InB2N3 (space group Cmc21) by DFT (PBE) => volume 9 Å³/atom
NaNbS$_2$ (space group P6$_3$/mmc), +3% biaxial strain parallel to (10$\bar{1}$0) by DFT (r2SCAN) => volume 19 Å³/atom [experiment: unstrained NaNbS2 (P63/mmc): volume = 17.81 Å³/atom (diffraction)]
In$_2$GaAs$_2$Sb (space group P3m1) by DFT (PBEsol) => volume 28 Å³/atom
monoclinic hafnium oxide (space group P2$_1$/c), -3% biaxial strain parallel to (010) by DFT (PBE) => volume 11 Å³/atom [experiment: unstrained HfO2 (P21/c): volume = 11.53 Å³/atom (diffraction)]
A15 Ta$_3$Au by DFT (LDA) => volume 17 Å³/atom [experiment: volume = 17.78 Å³/atom (diffraction)]
Ba$_2$ScTaO$_6$ (space group P4/mmm) by DFT (LDA) => volume 13 Å³/atom
Cu$_2$NBr (space group C2) by DFT (LDA) => volume 15 Å³/atom
CsBe$_2$BO$_3$F$_2$ (space group R32) by DFT (PBEsol) => volume 14 Å³/atom [experiment: volume = 13.58 Å³/atom (293 K, diffraction)]
In4N3As (space group Amm2), -2% biaxial strain in the (010) plane by GFN1-xTB (tight binding) => volume 19 Å³/atom
PbSrTi2O6 (space group Fm-3m) by PET-MAD-S 1.6+D3(BJ) (machine-learned potential) => volume 12 Å³/atom
CuZn$_2$O$_3$ (space group R3), under 5 GPa pressure by LAK => volume 12 Å³/atom
Zr3Ag (space group Pm-3m), -0.5% biaxial strain in the (001) plane by DFT (r2SCAN) => volume 21 Å³/atom [experiment: unstrained Zr3Ag (P4/mmm): volume = 20.78 Å³/atom (diffraction)]
Al$_2$AsSb (space group P3m1) by DFT (PBE) => volume 27 Å³/atom
Sn$_3$Ge$_4$Si$_3$ (space group Cm) by GFN1-xTB (tight binding) => volume 25 Å³/atom
WReTe4 (space group P-6m2) by optB88-vdW => volume 28 Å³/atom
CoAl$_4$ (space group I4/mmm) by PET-OMat-S (machine-learned potential) => volume 15 Å³/atom
In4Se3S (space group P3m1) by PBE+D3(BJ) => volume 28 Å³/atom
Na2H2SbCl (space group Pm), at 2 GPa by PET-MAD-S 1.6 (machine-learned potential) => volume 19 Å³/atom
In$_4$P$_2$AsSb (space group P$\bar{4}$2m) by PBE+D3(BJ) => volume 29 Å³/atom
Ta$_3$WMo$_4$N$_4$ (space group P4mm), -0.75% biaxial strain parallel to (001) by DFT (PBEsol) => volume 12 Å³/atom
ScSb$_3$Se$_3$Te$_3$ (space group R3m) by PBE+D3(BJ) => volume 28 Å³/atom
Ba$_2$GaTaO$_6$ (space group P4/mmm) by MACE-MPA-0 (machine-learned potential) => volume 14 Å³/atom
InAl$_3$N$_4$ (space group Pmn2$_1$) by SevenNet-l3i5 (machine-learned potential) => volume 12 Å³/atom
ZrN (zirconium nitride) (space group F$\bar{4}$3m) by DFT (LDA) => volume 15 Å³/atom [experiment: ZrN (Fm-3m): volume = 11.99 Å³/atom (diffraction)]